Calculated properties

compound; space group; case; theory; remark; result; experiment
BaZnSb2O5; No. 62; -; r2SCAN meta-GGA; -; net moment 0.0 μB per atom; -
anti-K2NiF4-type Ca4As2O; -; -; r2SCAN meta-GGA; -; "density 3.42 g/cm³; energy above competing phases -51 meV/atom; cohesive energy 4.37 eV/atom"; -
Fe2O3; P-6m2; -; r²SCAN+U; -; "gain of the lowest order found, collinear or not, over the try's own 18.0 meV per magnetic atom; gain of a non-collinear order with the crystal held 21.2 meV per magnetic atom; angle between the nearest spins that lie on no one line 120 °; gain of a non-collinear order over the lowest collinear one 18.0 meV per magnetic atom; gain of a non-coplanar order over the lowest flat or collinear one 0.0 meV per magnetic atom; lead of the lowest order, collinear or not, over parallel spins 372 meV per magnetic atom"; -
ReRuIr2; No. 63; -; r2SCAN meta-GGA; -; "density 19.85 g/cm³; energy above competing phases -11 meV/atom; cohesive energy 7.23 eV/atom; states at Fermi level 0.59 per eV per atom"; -
V4Fe3Si; No. 42; NM calculation; r2SCAN meta-GGA; -; "density 6.80 g/cm³; cohesive energy 4.57 eV/atom; states at Fermi level 0.743 per eV per atom"; -
Ac4NiMn3O12; No. 148; -; r²SCAN+U fit to orders, Monte Carlo; -; Curie temperature by the fit to orders 443 K; -
InNb3O6; No. 4; -; r2SCAN meta-GGA; -; net moment 0.0 μB per atom; -
Ag2ScSbO5; No. 14; -; r²SCAN+rVV10; -; "density 6.40 g/cm³; energy above competing phases 65 meV/atom; cohesive energy 4.80 eV/atom"; -
Ti5TaC5; No. 12; -; r2SCAN meta-GGA; -; "density 6.45 g/cm³; energy above competing phases 26 meV/atom; cohesive energy 7.25 eV/atom; states at Fermi level 0.34 per eV per atom"; -
Ca2Ag2SiO5; No. 5; -; r2SCAN meta-GGA; -; energy of formation -2.3 eV per atom; -
Cd3O2(TeO3); No. 2; -; r²SCAN+rVV10; -; net moment 0.0 μB per atom; -
CeBi3Ir4O14; No. 166; (10-17)-oriented surface; r2SCAN meta-GGA; -; surface energy 1.2 J/m²; -
nickel aluminate; No. 74; -; r²SCAN+U; -; calculated band gap 3.0 eV; NiAl2O4 (spinel, Fd-3m): optical gap 3.34 eV (ceramic, 298 K, UV-Vis absorption)
vanadium ditelluride; No. 164; -; r²SCAN+D4; the magnetic order is undecided; net moment 0.4 μB per atom; -
Y2ZnGeO6; C2/c; -; r2SCAN meta-GGA; -; "density 5.06 g/cm³; energy above competing phases 9 meV/atom; cohesive energy 5.92 eV/atom"; -
LaPdCu2; No. 63; -; r²SCAN+rVV10; -; calculated band gap 0.0 eV; -
Sr4Ni2O7; No. 12; (100)-oriented surface; r2SCAN meta-GGA; -; surface energy 0.7 J/m²; -
Tl3In2O5(OH)5; No. 31; -; r²SCAN+rVV10; -; calculated band gap 0.9 eV; -
ε-gallium selenide; -; -; r²SCAN+rVV10; -; volume 25 Å³ per atom; volume 24.14 Å³/atom (diffraction)
NiIr5; No. 59; -; r2SCAN meta-GGA; -; "density 20.62 g/cm³; energy above competing phases 38 meV/atom; cohesive energy 6.68 eV/atom; states at Fermi level 1.17 per eV per atom"; -
YCo2Cu3; No. 65; double counting: fixed, bands: pbesol, kelvin: 600; PBEsol+DMFT at 600 K with a fixed double counting; -; magnetic ions' share of the states at the poorer edge of the gap by DMFT, taken as 0 if there is no gap or a wide band sets it 0.00 %; -
Y3BiO6; No. 206; -; r²SCAN+rVV10; -; energy of formation -3.2 eV per atom; -
NiHf2O5; No. 12; -; r²SCAN+U; -; net moment 0.1 μB per atom; -
BaLaNb2O7; No. 74; double counting: fixed, bands: r2scan, kelvin: 600; r²SCAN+DMFT at 600 K with a fixed double counting; -; magnetic ions' share of the states at the poorer edge of the gap by DMFT, taken as 0 if there is no gap or a wide band sets it 0.00 %; -